First-principles data

Task: estimate the SevenNet-0 (machine-learned potential) result for the (101) surface plane of tetragonal Pt₂Rh₄Sc₂B (I4/mmm) (18.4 Å film).
Answer: surface energy 1.36 J/m²

Task: estimate the PET-MAD-S 1.6 (machine-learned potential) result for the (101) surface plane of tetragonal SnCu₂Sc₂ (P4/mbm) (9.3 Å film).
Answer: surface energy 1.55 J/m²

Q: What does r²SCAN+rVV10 give for the (010) surface of NbCo (Pnma) (4.0 Å film)?
A: The vacuum work function is 4.57 eV.

Q: What does r²SCAN+SOC give for orthorhombic IrGeP (Pmn2₁)?
A: The volume per atom is 15.9 Å³ per atom.

Task: estimate the DFT-PBEsol result for monoclinic In₃Cu₂Co (C2/m).
Answer: density of states within about 0.4 eV of the Fermi energy 0.406 states/eV per atom

Q: What does DFT-PBEsol give for CsCuCdS2 (Cmme)?
A: The volume per atom is 26.0 Å³ per atom.

Q: What does DFT-HSE06 give for cubic NiSeS (P2₁3) (remark: doubtful: it includes the strain energy of another functional's geometry)?
A: The E_f is -0.19 eV/atom.

Task: estimate the vdW-DF3-opt2 result for V substituting for Mo in Mo2CSi (P-6m2) (1 in 18) (remark: doubtful: it includes the strain energy of another functional's geometry).
Answer: substitution energy E_sub -0.22 eV

Q: What does DFT-r2SCAN give for the (101̄0) surface plane of 2H delafossite silver aluminate (10.0 Å film)?
A: The EA is 3.85 eV.

Task: estimate the DFT-PBEsol result for the (001) surface of MnPd10 (C2/m) (5.9 Å film).
Answer: surface energy 2.02 J/m²

Q: What does DFT-r2SCAN give for monoclinic Ti₅Se₃S (Cm)?
A: The density of states within about 0.4 eV of the Fermi energy is 0.731 states/eV per atom and the mixing enthalpy with respect to I4/m Ti₅Se₄ and I4/m Ti₅S₄ is 1.987 meV per atom.

Task: estimate the DFT-r2SCAN result for the (100) surface plane of tetragonal IrRuLaB₂ (I4̄m2) (3.9 Å film).
Answer: surface energy 2.05 J/m²

Task: estimate the DFT-r2SCAN result for Mo substituting for Nb (site 1 of 2) in Nb3Ni5Sb5 (P1) (1 in 6).
Answer: substitution energy E_sub 1.62 eV

Task: estimate the r²SCAN+SOC result for monoclinic Ag₇Pt₅ (Pm).
Answer: density of states within about 0.4 eV of the Fermi energy 0.466 states/eV per atom

Task: estimate the DFT-r2SCAN result for Na substituting for Sr in BaSrSnO4 (Cmcm) (1 in 6).
Answer: total spin moment per cell 1 μ_B and largest atomic spin magnetic moment 0.086 μ_B

Task: estimate the vdW-DF-cx result for the (010) surface plane of monoclinic InMgCsAs₂ (C2/m) (8.8 Å film).
Answer: EA 3.15 eV

Q: What does DFT-r2SCAN give for a W_{Ni} center in cubic Ni₂SiO₄ (nickel orthosilicate) (Fd3̄m) (12.5% W)?
A: The lattice parameter a is 8.126 Å, the avg. dopant–NN distance (6 neighbors) is 2.114 Å and the relative variation of the volume per atom is 3.162 %.

Task: estimate the MS-B86bl result for trigonal Al₃NiIr₂Y₃ (P31m).
Answer: density of states within about 0.4 eV of the Fermi energy 0.612 states/eV per atom

Task: estimate the PET-MAD-S 1.6 (machine-learned potential) result for monoclinic CdFrI₃ (C2/m).
Answer: bulk modulus 8 GPa

Task: estimate the DFT-HSE06 result for Si substituting for Cu in 2H-YCuO2 (P63/mmc) (12.5% Si).
Answer: theoretical ε(lowest unoccupied) − ε(highest occupied) 0.841 eV, total spin moment per cell 1 μ_B and largest atomic spin magnetic moment 0.099 μ_B

Task: estimate the DFT-PBEsol result for hexagonal CoNbP (P6̄2m) (remark: without LO-TO splitting).
Answer: ω_max(Γ) 409 cm-1

Task: estimate the HISS result for a Pt_{Cu} center in tetragonal Cu₂SrO₂ (I4₁/amd) (1 in 12).
Answer: theoretical maximum gap around the Fermi energy 1.447 eV, theoretical ε(lowest unoccupied) − ε(highest occupied) 1.201 eV, total spin moment per cell 1 μ_B and largest atomic spin magnetic moment 0.331 μ_B
In experiments on undoped Cu2SrO2 (I41/amd), the band gap is 3.3 eV.

Q: What does rVV10 give for an isolated sheet of monoclinic In₂BiSbTe₆ (Pm) (2 layers)?
A: The cleaving energy is 0.44 J/m².

Task: estimate the mBEEF result for monoclinic Hg₂Mg₂Se₃S (Pm) (remark: doubtful).
Answer: directionally averaged hole effective mass (harmonic mean) 0.620 m_e

Q: What does r²SCAN+SOC give for tetragonal Ag₄Sc₅Si (P4/mmm)?
A: The theoretical band gap is 0.00 eV.

Q: What does rMS-RPBEl give for tetragonal In₅ReLa (P4/mmm)?
A: The density of states within about 0.4 eV of the Fermi energy is 0.579 states/eV per atom.

Q: What does DFT-r2SCAN give for the (110) surface of PdAl2 (Fm-3m) (14.6 Å film)?
A: The vacuum work function is 4.51 eV.

Q: What does DFT-r2SCAN give for the (010) surface plane of orthorhombic AgAlS₂ (silver aluminum sulfide) (Pna2₁) (15.7 Å film)?
A: The theoretical lowest direct band-gap energy E_dir is 2.596 eV.
Measurements on bulk AgAlS2 (chalcopyrite, I-42d) find a band gap of 3.13 eV.

Q: What does r²SCAN+D3(BJ) give for the (001) surface plane of tetragonal CaSr₄O₅ (I4/m) (10.1 Å film)?
A: The VBM depth below vacuum is 3.76 eV.

Task: estimate the DFT-HSE06 result for a slab model of the (110) surface of ZnCoFe (about 10 Å thick, with Ni for the outermost Co).
Answer: density of states within about 0.2 eV of the Fermi energy 0.218 states/eV per atom, spin polarization near EF 26.81 % and largest atomic spin magnetic moment 3.313 μ_B

Q: What does DFT-r2SCAN give for a Sn_{Al} center (site 2 of 3) in orthorhombic Al₄Ag₃AuSr₂ (C222) (1 in 12)?
A: The lattice parameter a is 6.353 Å, the b lattice parameter is 6.338 Å, the cell parameter along the c axis is 10.98 Å, the avg. dopant–NN distance (4 neighbors) is 2.803 Å and the relative variation of the volume per atom is 1.304 %.

Task: estimate the DFT-r2SCAN result for the (112̄0) surface plane of rhombohedral CrRbSe₂ (R3̄m) (5.7 Å film).
Answer: largest atomic spin magnetic moment 3.257 μ_B